LiIrO3 in C2/m by r2SCAN => largest atomic moment 0.75 μB, magnetisation 0.00 T
monoclinic FeVO₄ in Cc by r2SCAN+U => largest atomic moment 3.78 μB, magnetisation 0.00 T, lead of parallel spins over the best other order -19 meV per magnetic atom; vs expt.: FeVO4 (P-1): ordered moment 4.51 μB (for Fe, the largest of three sites, along the ellipse's major axis, at 2 K, by neutron diffraction)
tetragonal Co₅H in I4/m by PBE => largest atomic moment 1.55 μB, magnetisation 1.60 T, size of the spin polarisation at Fermi level 72 %, lead of parallel spins over the best other order 132 meV per magnetic atom
trigonal LiAuCr₂O₄ in P3̄m1 by r2SCAN+U => largest atomic moment 2.42 μB, magnetisation 0.00 T, lead of parallel spins over the best other order -17 meV per magnetic atom
monoclinic Ag₄Mg₂Ni₃O₈ in P2/m by r2SCAN (remark: the magnetic order is undecided) => largest atomic moment 1.52 μB, magnetisation 0.11 T, size of the spin polarisation at Fermi level 70 %, lead of parallel spins over the best other order 1 meV per magnetic atom
Na2FeO3 in Fdd2 by r2SCAN+U => largest atomic moment 3.95 μB, magnetisation 0.00 T, lead of parallel spins over the best other order -12 meV per magnetic atom
triclinic Li₂Fe₄S₇ in P1 by r2SCAN => largest atomic moment 3.44 μB, magnetisation 0.00 T, lead of parallel spins over the best other order -481 meV per magnetic atom
K2NiMnCl6 in P4/mmm by r2SCAN+U+rVV10 => largest atomic moment 4.38 μB, magnetisation 0.00 T, lead of parallel spins over the best other order -99 meV per magnetic atom
tetragonal CeCoSiH in P4/nmm by r2SCAN => largest atomic moment 0.74 μB, magnetisation 0.01 T, size of the spin polarisation at Fermi level 2 %
Gd2Ni2Pb in Cmmm by r2SCAN => largest atomic moment 7.10 μB, magnetisation 0.00 T, size of the spin polarisation at Fermi level 0.0 %
orthorhombic MoCl₃ in Pmmn by r2SCAN+rVV10 => largest atomic moment 1.35 μB, magnetisation 0.24 T
hexagonal LiCrS₂ in P6₃mc by PBE => largest atomic moment 2.56 μB, magnetisation 0.00 T, lead of parallel spins over the best other order -32 meV per magnetic atom; vs expt.: LiCrS2 (P-3m1): ordered moment 2.26 μB (powder, for Cr, neutron diffraction)
orthorhombic Cs₄Fe₃F₁₀ in Cmce by r2SCAN+U => largest atomic moment 3.47 μB, magnetisation 0.00 T, lead of parallel spins over the best other order -9 meV per magnetic atom
trigonal SrMnTeO₆ in P312 by r2SCAN+rVV10 => largest atomic moment 2.49 μB, magnetisation 0.00 T, lead of parallel spins over the best other order -3 meV per magnetic atom
monoclinic Tl₄Cr₈O₂₅ in Cm by r2SCAN+U => largest atomic moment 2.28 μB, lead of parallel spins over the best other order -2 meV per magnetic atom
Ba2AuUO6 in I4/m by r2SCAN => largest atomic moment 0.42 μB, magnetisation 0.00 T, lead of parallel spins over the best other order -18 meV per magnetic atom
orthorhombic CaCo₃O₄ in Pnma by r2SCAN+U => largest atomic moment 2.46 μB, magnetisation 0.00 T, lead of parallel spins over the best other order -39.5 meV per magnetic atom
monoclinic Cs₂Fe(SO₄)₂ in C2/m by r2SCAN => largest atomic moment 3.49 μB, magnetisation 0.00 T, lead of parallel spins over the best other order -3 meV per magnetic atom
V9Ir3Si4 in Pmm2 by r2SCAN => largest atomic moment 0.50 μB, magnetisation 0.00 T, size of the spin polarisation at Fermi level 2 %, lead of parallel spins over the best other order -2.6 meV per magnetic atom
triclinic Rb₄Cu₂Fe₄O₉ in P1̄ by r2SCAN+rVV10 => largest atomic moment 3.49 μB, magnetisation 0.00 T, lead of parallel spins over the best other order -435 meV per magnetic atom
monoclinic CeNb₃O₉ in C2/m by r2SCAN (remark: the magnetic order is undecided) => largest atomic moment 0.87 μB, magnetisation 0.00 T, lead of parallel spins over the best other order -3 meV per magnetic atom
tetragonal Bi₂NiCoO₆ in I4mm by r2SCAN+U => largest atomic moment 2.72 μB, magnetisation 0.00 T, size of the spin polarisation at Fermi level 0.0 %, lead of parallel spins over the best other order -36 meV per magnetic atom
orthorhombic Pb₂FeF₆ in Cmce by r2SCAN+U => largest atomic moment 3.42 μB, magnetisation 0.00 T, lead of parallel spins over the best other order -15 meV per magnetic atom
trigonal KCrF₃ in P3₁21 by r2SCAN+U => largest atomic moment 3.11 μB, magnetisation 0.64 T; vs expt.: KCrF3 (monoclinic perovskite (I112/m), C2/m): ordered moment 3.34 μB (for Cr, 10 K, neutron powder diffraction)